When monoclinic Pt4Nb3TaSi4 [Pm] is calculated with PBEsol, the volume per atom is 15.0 Å³ per atom.
We ran MACE-MPA-0 (machine-learned potential) on orthorhombic Al5Cu [Pmmm] and found that its volume per atom is 15.5 Å³ per atom.
When tetragonal Al2PdZr2 [P4/mbm] is calculated with r2SCAN, the volume per atom is 18.4 Å³ per atom.
When monoclinic Rh8WMo3 [Cm] is calculated with r2SCAN, the volume per atom is 14.2 Å³ per atom.
When Os2Sb2TeS [P-1] is calculated with PET-MAD-S 1.6 (machine-learned potential), the volume per atom is 20.8 Å³ per atom.
When monoclinic Sc8Te9Se3 [Pm] is calculated with PET-MAD-S 1.6 (machine-learned potential), the volume per atom is 26.0 Å³ per atom.
When monoclinic Zn8HgCdSe6Te4 [C2] is calculated with PBEsol, the volume per atom is 25.6 Å³ per atom.
We ran PET-MAD-S 1.6+D3(BJ) (machine-learned potential) on orthorhombic AgLaSrSTe2 [Cmcm] and found that its volume per atom is 29.0 Å³ per atom.
When monoclinic Au3CuBa2P8 [C2] is calculated with PBEsol, the volume per atom is 21.6 Å³ per atom.
When monoclinic PtPdOCl2 [C2/c] is calculated with HSE06, the volume per atom is 20.6 Å³ per atom.
When rhombohedral MoZnF6 [R-3] is calculated with PET-OMat-S (machine-learned potential), the volume per atom is 14.5 Å³ per atom.
When Sn2GeS2Se4 [C2/m] is calculated with r²SCAN+D3(BJ)-ATM, the volume per atom is 24.3 Å³ per atom.
When rhombohedral Ni2PdCo [R3m] is calculated with PET-OMat-S (machine-learned potential), the volume per atom is 12.1 Å³ per atom.
When Cs2P3 (Fmmm) is measured, the volume is 35.29 Å³/atom (diffraction). When Cs2P3 [Fmmm] is calculated with PBEsol, the volume per atom is 34.7 Å³ per atom.
We ran HSE06 on monoclinic Pb4CaTe2Se3 [Cm] and found that its volume per atom is 31.1 Å³ per atom.
We ran r²SCAN+D3(BJ) on monoclinic HBiSe2O6 [Cc] and found that its volume per atom is 14.6 Å³ per atom.
We ran PBEsol on orthorhombic NiRb2Sb2 [Cmcm] and found that its volume per atom is 32.9 Å³ per atom.
When tetragonal Ag2RhMg3 [P4/mmm] is calculated with r²SCAN+SOC, the volume per atom is 16.9 Å³ per atom.
When monoclinic In3NPSb [Cm] is calculated with PBEsol, the volume per atom is 24.4 Å³ per atom.
We ran r2SCAN on TiCo2NiSi2 [Pmn21] and found that its volume per atom is 11.9 Å³ per atom.
When orthorhombic AlAg4Ti [Cmmm] is calculated with r2SCAN, the volume per atom is 16.5 Å³ per atom.
When tetragonal Nb8Sc [I4/mmm] is calculated with PET-OMAD-S (machine-learned potential), the volume per atom is 18.0 Å³ per atom.
Experiment gives Ta15Ba2O32 (R-3) a volume of 12.61 Å³/atom (diffraction). We ran r2SCAN on rhombohedral Ta15Ba2O32 [R-3] and found that its volume per atom is 12.8 Å³ per atom.
When trigonal Cd2KCsSb2 [P-3m1] is calculated with r2SCAN, the volume per atom is 37.6 Å³ per atom.